Compound, Symmetry, Case, Method, Result, measured
gamma-Si3N4, -, "Pt_Si center (6-fold site), dopant: Pt, 16.7%", HSE06 hybrid DFT, "lattice parameter a 7.875 angstrom; ⟨dNN⟩ (dopant site, 6-fold coordination) 2.005 angstrom; volume change per atom 6.486 %", -
rhombohedral SrNi4O8, R-3m, "Mg_Ni center (site 1 of 2), dopant: Mg, 6.25%", DFT (PBEsol), "lattice parameter a 5.659 angstrom; c 17.60 angstrom; ⟨dNN⟩ (dopant site, 6-fold coordination) 2.019 angstrom; volume change per atom 0.428 %", -
monoclinic Mg2MnO3, C2/m, "In_Mg center, 1 of 8 replaced", r2SCAN meta-GGA, "lattice parameter a 5.273 angstrom; b 3.047 angstrom; c 7.616 angstrom; ⟨dNN⟩ (dopant site, 6-fold coordination) 2.184 angstrom; volume change per atom 3.990 %", -
triclinic Cu10In5B5Se18Br2, P1, distant dopant pair, r2SCAN meta-GGA, lattice parameter a 10.25 angstrom; b 10.47 angstrom; c 10.27 angstrom; minimum Br–Br separation 4.486 angstrom, -
D03-ordered Fe3Al, -, "Pb_Al center, dopant: Pb, 12.5%", r2SCAN meta-GGA, "lattice parameter a 5.833 angstrom; ⟨dNN⟩ (dopant site, 8-fold coordination) 2.617 angstrom; volume change per atom 2.315 %", -
rhombohedral MgBiO3, R-3, -, r2SCAN meta-GGA, lattice parameter a 5.568 angstrom; c 15.05 angstrom, -
monoclinic Ag2SiTe3, Cm, "Au_Ag center, 1 of 12 replaced", r2SCAN meta-GGA, "lattice parameter a 7.673 angstrom; b 13.18 angstrom; c 7.218 angstrom; ⟨dNN⟩ (dopant site, 4-fold coordination) 2.750 angstrom; volume change per atom -0.325 %", -
HfTi4S4Se6, P3m1, -, r2SCAN+D3(BJ), lattice parameter a 3.531 angstrom; c 29.68 angstrom, -
Co5NiAg2, Cm, -, DFT (PBEsol), lattice parameter a 9.085 angstrom; b 2.579 angstrom; c 8.771 angstrom, -
monoclinic MgCd2STe2, Cm, -, HSE06 hybrid DFT, lattice parameter a 14.73 angstrom; b 4.455 angstrom; c 6.261 angstrom; density 4.782 g/cm^3; average nearest-neighbour interatomic distance 2.607 angstrom; interaxial angle β in the conventional cell 114.9 deg, -
NbIr, P4/mmm, "Be substituting for Ir, 1 in 16", r2SCAN meta-GGA, "lattice parameter a 2.848 angstrom; c 3.882 angstrom; ⟨dNN⟩ (dopant site, 12-fold coordination) 2.809 angstrom; volume change per atom -0.576 %", -
NdZnAsO, P4/nmm, -, DFT (PBEsol), lattice parameter a 3.976 angstrom; c 8.757 angstrom; density 7.210 g/cm^3; average nearest-neighbour interatomic distance 2.417 angstrom; minimum interatomic distance 2.297 angstrom, "a = 4.03, c = 8.949 Å (powder)"
hexagonal Sc2Se, P63/mmc, "Zr_Sc center, 1 of 16 replaced", r2SCAN meta-GGA, "lattice parameter a 3.582 angstrom; c 12.29 angstrom; ⟨dNN⟩ (dopant site, 3-fold coordination) 2.782 angstrom; volume change per atom -0.511 %", -
cubic WMnRu2, Fm-3m, "Mo_W center, 1 of 8 replaced", DFT (PBEsol), "lattice parameter a 6.067 angstrom; ⟨dNN⟩ (dopant site, 8-fold coordination) 2.636 angstrom; volume change per atom -0.107 %", -
AgCu2SbSe4, I-42m, "Sn substituting for Sb, 1 in 4", r2SCAN meta-GGA, "lattice parameter a 5.829 angstrom; c 11.34 angstrom; ⟨dNN⟩ (dopant site, 4-fold coordination) 2.568 angstrom; volume change per atom -0.318 %", -
K2InBiCl6, R3, "Sr substituting for K (site 2 of 2), 1 in 8", r2SCAN meta-GGA, "lattice parameter a 7.659 angstrom; c 20.18 angstrom; ⟨dNN⟩ (dopant site, 6-fold coordination) 2.914 angstrom; volume change per atom 0.334 %", -
cubic Pt3Al, Pm-3m, "Ga_Al center, 1 of 8 replaced", r2SCAN meta-GGA, "lattice parameter a 3.891 angstrom; ⟨dNN⟩ (dopant site, 12-fold coordination) 2.766 angstrom; volume change per atom 0.184 %", -
monoclinic YWO4, C2/c, -, r2SCAN meta-GGA, lattice parameter a 6.764 angstrom; b 10.99 angstrom; c 5.037 angstrom, -
triclinic MgP2H10O10, P-1, -, HSE06+D3, lattice parameter a 5.047 angstrom; b 6.578 angstrom; c 7.025 angstrom, -
InGa5N3As3, P3m1, -, r2SCAN meta-GGA, lattice parameter a 3.627 angstrom; c 18.29 angstrom, -
rhombohedral La6IrCo, R-3, "Ni_Co center, 1 of 4 replaced", r2SCAN meta-GGA, "lattice parameter a 6.892 angstrom; c 20.01 angstrom; ⟨dNN⟩ (dopant site, 6-fold coordination) 2.847 angstrom; volume change per atom 0.282 %", -
rhombohedral FrCrSe2, R3m, -, r2SCAN meta-GGA, lattice parameter a 3.914 angstrom; c 24.65 angstrom, -
orthorhombic Ti4Nb3Pd, Pmmm, -, r2SCAN meta-GGA, lattice parameter a 3.231 angstrom; b 4.565 angstrom; c 9.111 angstrom, -
orthorhombic LaRu2Sb2, Fmmm, -, r2SCAN meta-GGA, lattice parameter a 6.295 angstrom; b 6.292 angstrom; c 11.12 angstrom; density 8.811 g/cm^3; average nearest-neighbour interatomic distance 2.756 angstrom; avg. distance from La to its 16 NNs 3.521 angstrom, -